Simulation summary

Formula  Space group  Case  Method  Remark  Result  measured
Mg2HgBN3  P63/mmc  -  PET-OMat-S (machine-learned potential)  without LO-TO splitting  ω_max(Γ) 1761 1/cm  -
Na2Ca2SeTeF2  P4mm  -  PBEsol  -  mean atomic volume 20.5 Å3/atom  -
GaNiFeMn  F-43m  at 10 GPa  PBEsol  -  mean atomic volume 10.9 Å3/atom  -
K3LuBi2O8  P-3m1  -  HSE06  -  computed lowest direct bandgap 3.036 eV  -
Mo7W  Cmmm  -  HSE06  -  mean atomic volume 15.5 Å3/atom  -
Al4PtRh3  Pmmm  at 6 GPa  WC  -  N(E) within ~0.2 eV of EF 0.267 states/eV per atom  -
Ga3IrLa  I4mm  -  MACE-MPA-0 (machine-learned potential)  without LO-TO splitting  ω_max(Γ) 218 1/cm  -
SiSO  I212121  -  r2SCAN  -  mean atomic volume 18.5 Å3/atom  -
K2HgPbO4  P2/m  -  HSE06  -  lowest Γ-point phonon frequency excluding acoustic modes (imaginary reported as negative) 47.66 1/cm  -
PdSi  P213  -  PBEsol  -  mean atomic volume 14.0 Å3/atom  PdSi (Pnma): volume = 14.65 Å³/atom (diffraction)
Zn2Cu2La  I4/mmm  +2% biaxial strain in the (110) plane  PBEsol  -  mean atomic volume 17.7 Å3/atom  -
Ni2FeS4  C2/m  -  PBEsol  doubtful: it relaxed to a cell whose proportions differ from the given one's by over 8%  lowest Γ-point phonon frequency excluding acoustic modes (imaginary reported as negative) 78.55 1/cm  -
Sc2SbTe  R3m  -  PET-OMat-S (machine-learned potential)  without LO-TO splitting  ω_max(Γ) 219 1/cm  -
MgLuNO  P4/mmm  +3% biaxial strain in the (110) plane, other dimensions held  r2SCAN50  -  computed electronic band gap 5.13 eV  -
BiZr2NaTe2  R-3m  -  r2SCAN  -  ρ 6.589 g cm⁻³; mean nearest-neighbour distance 3.001 Å; unit cell dimension a 4.215 Å; unit-cell parameter c 32.91 Å; mean bond length between the Bi site and its 6 nearest neighbours 2.938 Å  -
BaGeP  P-6m2  -  WC  -  N(E) within ~0.2 eV of EF 0.475 states/eV per atom; average Fermi velocity 6.164 10⁵ m/s  -
Ir7Fe  Fm-3m  at 10 GPa  SevenNet-l3i5 (machine-learned potential)  not the ground state  lowest Γ-point phonon frequency excluding acoustic modes (imaginary reported as negative) 66.45 1/cm  -
RhW3  Fm-3m  -  PBEsol  -  heat of formation 0.24 eV/atom  -
GaIn2BSb2P2  Pmm2  -  r2SCAN  -  mean P NN distance 2.313 Å  -
Pt2MoW  P4/mmm  -  HSE03  -  N(E) within ~0.2 eV of EF 0.626 states/eV per atom; average Fermi velocity 5.509 10⁵ m/s  -
Li3As  Fm-3m  -  PET-MAD-S 1.6+D3(BJ) (machine-learned potential)  -  mean atomic volume 13.7 Å3/atom  Li3As (P63/mmc): volume = 16.27 Å³/atom (diffraction)
Cu5Rh  Cmmm  +3.6% shear strain between [100] and [001]  HSE12s  -  N(E) within ~0.2 eV of EF 0.252 states/eV per atom; elastic strain energy 2.942 meV atom⁻¹; shear stress component 2.161 GPa  -
RbHS  P21/m  -0.75% biaxial strain in the (010) plane  r2SCAN  without LO-TO splitting  ω_max(Γ) 2658 1/cm  -
TiSiCSn  R3m  -  PET-OMat-S (machine-learned potential)  -  lowest Γ-point phonon frequency excluding acoustic modes (imaginary reported as negative) 73.32 1/cm  -